Calculated properties

[r²SCAN] Y3Ga5O12 [Ia-3d], (110) surface: γ_surf = 1.98 J/m²
[r²SCAN] Ti6Zn5In [Immm] (remark: the magnetic order is undecided): net magnetization = 0.49 μB/atom
[r²SCAN] (110)-oriented YScSiO₅ surface [#15]: γ_surf = 1.18 J/m²
[r²SCAN] TbCoGa₅ [#123]: rigidity modulus = 63 GPa, elastic modulus = 156 GPa
[r2SCAN+U+rVV10] Li4Co3Sb5O16 [Cm]: density = 5.32 g/cm3, decomposition energy (negative if stable) = 75 meV per atom
[r2SCAN+rVV10] B2S3 [P21/c]: density = 1.99 g/cm3, decomposition energy (negative if stable) = -15 meV per atom, atomisation energy per atom = 4.85 eV per atom [lab value: density = 1.93 g/cm³ (monoclinic); B2S3 (phase not stated): cohesive energy = 4.4 eV per atom (heats of formation)]
[r²SCAN] RbSb₂Se₄ [#2]: lattice contribution to the thermal conductivity along a at 300 K (Boltzmann transport, r2SCAN functional) = 0.39 W/mK, b-axis κl at T = 300 K obtained by solving the BTE with the r²SCAN functional = 0.68 W/mK, lattice thermal conductivity κL in the c direction at 300 K from the phonon BTE with the r2SCAN functional = 0.46 W/mK, Λ50 at 300 K (phonon BTE, r2SCAN) = 7.9 nm, average lattice thermal conductivity κL at 300 K without isotope scattering (Boltzmann transport equation, r2SCAN) = 0.51 W/mK, Γ_4ph/Γ_total of heat-carrying phonons at 300 K (r2SCAN, BTE) = 11.6 %
[r²SCAN] Ti₂AlB₂ [#187]: density = 3.99 g/cm3, decomposition energy (negative if stable) = 17 meV per atom, atomisation energy per atom = 5.90 eV per atom, total density of states (TDOS) at EF = 0.30 per eV per atom
[r2SCAN with spin-orbit coupling] CdIn4P4Se [I-4]: signed inversion gap at the r2SCAN level (positive if normal, negative if inverted) = 0.93 eV
[r²SCAN] HfNbC2 [I41/amd]: rigidity modulus = 210 GPa, elastic modulus = 504 GPa
[Boltzmann equation in r2SCAN+U] Ni4TiGeO8 [F-43m]: relative contribution of phonon coherences to the lattice thermal conductivity at 300 K (BTE, r2SCAN+U) = 1.70 %, mean fractional phonon linewidth ⟨Γ/ω⟩ at T = 300 K from r²SCAN+U = 1.1 %
[r²SCAN] BiMnO3 [Pnma], (101) surface: γ_surf = 0.71 J/m²
[r2SCAN, of the electrons alone, at long wavelengths] Ca₂LaAgF₈ [#139]: Δn = 0.003, n = 1.558
[r2SCAN+rVV10] Bi2O2Te [I4/mmm]: B0 = 84 GPa
[r²SCAN] Hf₂Pd₂Au [#63]: net magnetization = 0.00 μB/atom
[r2SCAN+rVV10] MnWO₄ [#13]: Λ50 at 300 K (phonon BTE, r2SCAN) = 26.7 nm, Γ_4ph/Γ_total of heat-carrying phonons at 300 K (r2SCAN, BTE) = 4.4 %
[HSEsol] CuPt-ordered In₀.₅Ga₀.₅P: mean atomic volume = 22.4 Å³/atom
[r²SCAN] YBO₃ [#63]: rigidity modulus = 102 GPa, elastic modulus = 256 GPa
[r²SCAN] FeGa [P4/mmm]: mean atomic volume = 13.0 Å³/atom [lab value: FeGa (R-3m): volume = 13.33 Å³/atom (diffraction)]
[r²SCAN] CsCl-type CsBr [#221]: computed energy gap = 5.16 eV [lab value: band gap = 7.3 eV]
[HSE06] La2CoMnO6 [C2/m] (remark: with a line 99% as strong at 555 cm⁻¹): position of the strongest IR peak (HSE06) = 434 1/cm
[Boltzmann equation in r2SCAN+rVV10] CdInAsS [#160]: coherence fraction κC/(κP + κC) at 300 K from r2SCAN BTE calculations = 0.50 %, max-to-min anisotropy ratio of the phonon thermal conductivity at 300 K from r²SCAN BTE calculations = 1.00, lattice contribution to the thermal conductivity along the least conducting axis at 300 K, calculated by solving the BTE with the r²SCAN functional = 12.83 W/mK, average relative linewidth ⟨Γ/ω⟩ at 300 K from the r2SCAN phonon Boltzmann equation = 1.08 %, κl,avg (300 K, phonon BTE, r2SCAN) = 12.84 W/mK, average κ_lat (r2SCAN+vdW, 300 K, grain size 20 nm) = 2.59 W/mK
[anisotropic Eliashberg theory in r2SCAN] BaSn₃ [#194]: Tc within anisotropic Migdal-Eliashberg theory at the r2SCAN level = 2.8 K
[r2SCAN+rVV10] monoclinic Dy₂O₃ (remark: 4f moments left out): net magnetization = 0.00 μB/atom